When nickel tungstate (NiWO$_{4}$) (space group P2/c) (under uniaxial strain of +4.5% in the [010] direction) is calculated with B1WC, the largest local magnetic moment (spin contribution) is 1.693 μB. Measurements on unstrained NiWO4 (P2/c) find an ordered moment of 2.25 μB (single crystal, for Ni, single-crystal neutron diffraction). When Y$_{3}$RuSn$_{3}$Ge$_{2}$ (space group P$\bar{6}$2m) is calculated with PET-MAD-S 1.6 (machine-learned potential), the lowest optical phonon frequency at Γ (imaginary shown as negative) is 83.54 cm^-1. When HfTi2PdNi3Sb4 (space group Pm) is calculated with GGA-PBEsol, the K$_{0}$ is 112 GPa. We ran HSE06+D3 on Sr$_{2}$SOCl$_{2}$ (space group C2) and found that its effective mass of electrons is 0.81 mₑ. When Hf$_{2}$Mn$_{2}$N (space group Cmmm) is calculated with HSE, the DOS within ~0.2 eV of E$_{F}$ is 0.440 states/eV per atom, the DOS spin polarization near E$_{F}$ is -10.76 % and the largest local magnetic moment (spin contribution) is 3.816 μB. When Pb$_{2}$CdSnSe$_{4}$ (space group P3m1) is calculated with WC, the calculated energy band gap is 0.83 eV. We ran HSE on HfTiNi (space group Pnma) and found that its K$_{0}$ is 146 GPa. We ran rVV10 on VTe$_{5}$ (space group Cmcm) (remark: without LO-TO splitting) and found that its highest optical phonon frequency at Γ is 235 cm^-1. We ran WC on YPd$_{5}$Al$_{2}$ (space group I4/mmm) (under 20 GPa) and found that its calculated energy band gap is 0.00 eV. When Y$_{2}$S$_{2}$Se (space group Imm2) is calculated with GGA-PBEsol, the ΔE relative to the Immm configuration is 27.63 meV atom⁻¹. We ran AM05 on In$_{3}$Ga$_{2}$As$_{3}$Sb$_{2}$ (space group Imm2) (remark: doubtful: it includes the strain energy of another functional's geometry) and found that its heat of formation is -0.17 eV atom⁻¹. When Ba$_{2}$Ca$_{4}$Si$_{3}$GeO$_{14}$ (space group Pm) is calculated with r²SCAN, the heat of formation is -3.10 eV atom⁻¹.